| compound | symmetry | system | functional | remark | result | observed |
|---|---|---|---|---|---|---|
| CdPb3Se4 | C2/m | - | DFT-LDA | - | hole mass (harmonic mean over directions) 0.198 m_e; shear modulus (Hill average) 27.55 GPa; Young's modulus (Hill average) 71.98 GPa; Poisson's ratio (Hill average) 0.306; longitudinal speed of sound in a polycrystal 3.417 km/s | - |
| Cl2Cs2H4K3Na | C2 | - | HSE06 hybrid DFT | doubtful | hole mass (harmonic mean over directions) 2.258 m_e | - |
| WTaTe4 | R3m | - | TM | doubtful: it includes the strain energy of another functional's geometry | energy of formation -0.3 eV/atom | - |
| Mg2O3SZn2 | Cm | - | GW (G0W0@PBE) | - | theoretical band gap 2.5 eV | - |
| AlOSc3 | Pm-3m | fixed Sc3GaO cell | r2SCAN meta-GGA | - | phonon-limited resistivity at 300 K 29 μΩ cm | - |
| Cu2MgSiSe2Te2 | C2 | - | GGA-PBEsol | - | mean electron mass 0.10 m_e | - |
| CuPd2In3 | P4/mmm | - | rVV10 | - | volume 18 Å³/atom | - |
| Ruddlesden-Popper Ba2O4Zr | - | ε_biax = -4.5% in the (001) plane | SevenNet-l3i5+D3(BJ) (machine-learned potential) | - | volume 16 Å³/atom | unstrained Ba2O4Zr (I4/mmm): volume = 17.16 Å³/atom (diffraction) |
| MgCdZnS3 | R3m | -1% uniaxial strain along [11-20] | GGA-PBEsol | - | theoretical smallest direct gap 1.680 eV | - |
| CuBS2 | I-42d | +4.5% uniaxial strain along [001], other dimensions held | AK13 | - | theoretical smallest direct gap 2.581 eV | CuBS2 (I-42d): optical gap = 3.61 eV (at an unstated temperature, by diffuse reflectance, on a powder) |
| MgZnCd2Te4 | Cm | -3% biaxial strain in the (010) plane | DFT-LDA | - | volume 30 Å³/atom | - |
| AgF6Sn | P-1 | +3% (001) biaxial strain, out-of-plane dimension fixed | LAK | - | density of states within about 0.2 eV of the Fermi level 0.593 states/eV per atom | - |
| AgNbO3 | P4mm | - | PET-OMAD-S (machine-learned potential) | - | volume 12 Å³/atom | AgNbO3 (Pbcm): volume = 12.15 Å³/atom (292 K, diffraction) |
| AlGa3SrY | R3m | - | r2SCAN meta-GGA | - | volume 21 Å³/atom | - |
| CaFPt | R-3m | - | GGA-PBEsol | - | shear modulus (Hill average) 22.66 GPa; Young's modulus (Hill average) 62.81 GPa; elastic constant C11 168.1 GPa; elastic constant C12 115.0 GPa; elastic constant C13 39.00 GPa; elastic constant C33 133.5 GPa | - |
| Al4NbRu5 | P4/mmm | - | GGA-PBEsol | - | lowest optical phonon at the zone centre (negative if imaginary) 75.59 cm⁻¹ | - |
| Cd2SSe | P-4m2 | periodic 1/1 multilayer | PBEsol+D3 | - | volume 26 Å³/atom | - |
| AgScTe2 | P-4m2 | - | TPSSh | - | theoretical smallest direct gap 2.552 eV | - |
| Nb6RuSn | Pm-3 | - | HSEsol | - | density of states within about 0.2 eV of the Fermi level 0.530 states/eV per atom | - |
| cubic HgTe | F-43m | ε_biax = -2.4% in the (001) plane | r2SCAN meta-GGA | without LO-TO splitting | top optical phonon 109 cm-1 | HgTe (zinc blende, F-43m): highest zone-centre phonon = 116 cm⁻¹ (film, 1.5 K, resonant Raman scattering) |
| AuCu7 | Fm-3m | - | r2SCAN meta-GGA | - | volume 12 Å³/atom | - |
| Ba2ORbSb | P4/mmm | - | MACE-MPA-0+D3(BJ) (machine-learned potential) | - | elastic constant C44 16.76 GPa; Poisson's ratio (Hill average) 0.260; longitudinal speed of sound in a polycrystal 3.657 km/s; transverse speed of sound in a polycrystal 2.083 km/s; elastic Debye temperature 218.8 K | - |
| Al3Ru4Sn | Pmmm | fixed Ru4Al3Ge cell | HSE06 hybrid DFT | - | theoretical band gap 0.0 eV | - |
| AgAlTe4Zn2 | I-42m | 1.5 GPa | PET-MAD-S 1.6+D3(BJ) (machine-learned potential) | - | volume 28 Å³/atom | - |